Computed values

SrHfV2O8 (No. 164); DD-r2SCANH; theoretical smallest direct gap: 5.913 eV
ScCu4Cd (No. 216), biaxially strained by -2.4% in the (110) plane; r2SCAN meta-GGA (remark: without LO-TO splitting); highest zone-center phonon frequency: 326 cm⁻¹
Zr3Te2 (No. 139); optPBE-vdW; density of states within about 0.2 eV of the Fermi level: 0.627 states/eV per atom; shear modulus (Hill average): 28.90 GPa; Young's modulus (Hill average): 70.10 GPa; elastic constant C11: 123.7 GPa; elastic constant C12: 64.19 GPa; elastic constant C13: 12.90 GPa
MgHg2S3 (No. 9), ε_[010] = +2.4%, uniaxial; DFT (PBEsol); lowest optical phonon at the zone centre (negative if imaginary): 23.49 cm⁻¹
NiCu2Si (No. 139); HSE06 hybrid DFT; density of states within about 0.2 eV of the Fermi level: 0.263 states/eV per atom; mean Fermi velocity: 9.090 10⁵ m/s; elastic constant C11: 196.1 GPa; elastic constant C12: 206.3 GPa; elastic constant C13: 122.5 GPa; elastic constant C33: 229.0 GPa
Pb2HfTiO6 (No. 8); r2SCAN meta-GGA; mean electronic relative permittivity: 5.983; long-wavelength refractive index (mean over directions): 2.446
Zn5SSe4 (R3m), +1.2% biaxial strain in the (11-20) plane; r2SCAN meta-GGA; lowest optical phonon at the zone centre (negative if imaginary): 39.30 cm⁻¹
IrRhZnGa (No. 216); r2SCAN meta-GGA; theoretical band gap: 0.00 eV
AlGa3TiO8 (No. 8); r2SCAN meta-GGA; hole mass (harmonic mean over directions): 3.025 m_e; highest zone-centre vibration of the computed cell: 815.7 cm⁻¹; energy of mixing from Ga4TiO8 and Al4TiO8 in the C2/m structure: 1.051 meV/atom
MgAg2GeS4 (P-42m); DFT (PBEsol) (remark: doubtful); hole mass (harmonic mean over directions): 1.478 m_e
Zr2HfNbSe8 (No. 12), biaxially strained by +2% in the (100) plane; rVV10 (remark: without LO-TO splitting); highest zone-center phonon frequency: 239 cm⁻¹
Cd2PAt (I-42d); PET-MAD-S 1.6+D3(BJ) (machine-learned potential); elastic constant C44: 13.39 GPa; Poisson's ratio (Hill average): 0.369; longitudinal speed of sound in a polycrystal: 2.888 km/s; transverse speed of sound in a polycrystal: 1.317 km/s; elastic Debye temperature: 138.3 K
TiNbMo6 (No. 123); OFR2; density of states within about 0.2 eV of the Fermi level: 0.610 states/eV per atom
AgI (No. 164); r2SCAN+D3(BJ); volume: 32.1 Å³ per atom [experiment: AgI (P6mm): volume = 34.45 Å³/atom (diffraction)]
SrLa2Se2F4 (No. 139); evGW0@PBEsol; theoretical band gap: 3.23 eV
Cs2AgAuTe2 (No. 187), ε_[0001] = +0.5%, uniaxial; DFT-LDA; energy relative to the unstrained cell: 0.082 meV/atom; uniaxial stress, positive in tension: 0.170 GPa